KNbO3 (space group P4mm), +0.8% uniaxial strain along [100] by PBEsol → volume per atom 12.8 Å³ per atom; vs lab value: unstrained KNbO3 (P4mm): volume 12.98 Å³/atom (diffraction)
PtNi2 (space group Immm), uniaxial [100] strain of -2% by MEAM (force field) → volume per atom 12.2 Å³ per atom
Ag2Na2Cl3Br (space group Pmm2), +2.4% equibiaxial strain in (001) by PET-OMAD-S (machine-learned potential) → volume per atom 22.5 Å³ per atom
ordered Sn0.5Ge0.5O2 (space group P2_1/c), +1.5% equibiaxial strain in (100) by PET-OMat-S (machine-learned potential) → volume per atom 11.4 Å³ per atom
PbHgSe2 (space group R-3m) by PBEsol → volume per atom 25.4 Å³ per atom
InSbTe3 (space group R3m) by PBE+D3(BJ) → volume per atom 30.8 Å³ per atom
ordered ReS1.25Te0.75 (space group Pm) by PBE+D3(BJ) → volume per atom 19.8 Å³ per atom
Au2Pb (space group Fd-3m), +1% biaxial strain in the (001) plane by PBEsol → volume per atom 21.1 Å³ per atom; vs lab value: unstrained Au2Pb (Fd-3m): volume 20.75 Å³/atom (diffraction)
t-ZrO2, +1.2% equibiaxial strain in (001) by PBE → volume per atom 11.8 Å³ per atom; vs lab value: unstrained ZrO2 (P42/nmc): volume 11.13 Å³/atom (diffraction)
beta-cristobalite SiO2 (space group Fd-3m), +1% equibiaxial strain in (111) by PET-OMAD-S+D3(BJ) (machine-learned potential) → volume per atom 17.2 Å³ per atom; vs lab value: unstrained SiO2 (Fd-3m): volume 15.04 Å³/atom (diffraction)
β-CoGa, -3% equibiaxial strain in (001) by LAK → volume per atom 11.8 Å³ per atom; vs lab value: unstrained CoGa (Pm-3m): volume 11.98 Å³/atom (diffraction)
BeMnSbCl (space group Cm) by rev-vdW-DF2 → volume per atom 20.6 Å³ per atom
MnC2O6 (space group P2_1/c), FM spin arrangement by r2SCAN+D3(BJ) → volume per atom 13.3 Å³ per atom; vs lab value: MnC2O6 (C2/c): volume 14.68 Å³/atom (diffraction)
Si3Sb4 (space group Fd-3m) by PBEsol → volume per atom 25.7 Å³ per atom
wurtzite GaP (space group P6_3mc), +1% equibiaxial strain in (10-10) by GFN1-xTB (tight binding) → volume per atom 22.8 Å³ per atom; vs lab value: unstrained GaP (F-43m): volume 20.24 Å³/atom (diffraction)
PbTiO3 (space group R3m) by SevenNet-l3i5 (machine-learned potential) → volume per atom 13.0 Å³ per atom; vs lab value: PbTiO3 (P4mm): volume 12.63 Å³/atom (diffraction)
PdAgCu2 (space group P4/mmm), +0.75% equibiaxial strain in (001) by PBEsol → volume per atom 13.5 Å³ per atom
Sr2ZrTiO6 (space group Pmm2) by PBE → volume per atom 13.6 Å³ per atom
B2 TiAu (space group Pm-3m) by LDA (remark: doubtful) → volume per atom 16.3 Å³ per atom; vs lab value: volume 17.23 Å³/atom (diffraction)
CuNiO2 (space group P4/mmm) by LDA (remark: doubtful) → volume per atom 8.6 Å³ per atom
wurtzite CdO (space group P6_3mc) by PET-OMAD-S (machine-learned potential) → volume per atom 16.2 Å³ per atom; vs lab value: CdO (Fm-3m): volume 12.95 Å³/atom (diffraction)
ZnO by PET-MAD-S 1.6 (machine-learned potential) → volume per atom 11.8 Å³ per atom; vs lab value: volume 11.90 Å³/atom (293 K, diffraction)
BaTiTe3 (space group P6_3/mmc) by PBE → volume per atom 32.4 Å³ per atom
alpha-Ti, uniaxial [11-20] strain of +1.5% by PBEsol → volume per atom 16.7 Å³ per atom; vs lab value: unstrained Ti (P63/mmc): volume 17.66 Å³/atom (diffraction)